crystal	space group	functional	atomic volume [Å³/atom]	experiment
CuHg2AlTe4	I-4	HSE06 hybrid DFT	31.1	-
GeSe2	R-3m	r²SCAN+rVV10	22.9	-
CaZrTi2O7	P-1	r²SCAN+rVV10	11.4	-
Al1 B3 Sc1	Cmcm	r2SCAN meta-GGA	9.9	-
CdMn4Se8	F-43m	r2SCAN meta-GGA	23.1	-
Si1 Te4 Zn2	I-4	r²SCAN+rVV10	29.1	-
Ge1 Te3 Zr1	Pnma	r²SCAN+rVV10	31.9	-
Hg3 O6 W1	P-1	r²SCAN+rVV10	15.0	-
Al1 Ga3 Sc3	C2/m	r2SCAN meta-GGA	19.1	-
Ru3Os	P63/mmc	DFT (PBEsol)	13.4	-
Li1 Ni1 O4 P1	Pnma	r²SCAN+U	9.8	volume 9.81 Å³/atom (diffraction)
In1 Nb1 S2	P-6m2	r²SCAN+rVV10	19.7	-
Ba2BiTaO6	C2/m	r2SCAN meta-GGA	15.8	-
BiTe	P-3m1	rev-vdW-DF2	34.9	volume 33.89 Å³/atom (diffraction)
tetragonal Cu2S	-	B3LYP	16.0	volume 15.02 Å³/atom (diffraction)
C4 Ca1 Cr4	I4/m	DFT (PBEsol)	10.5	-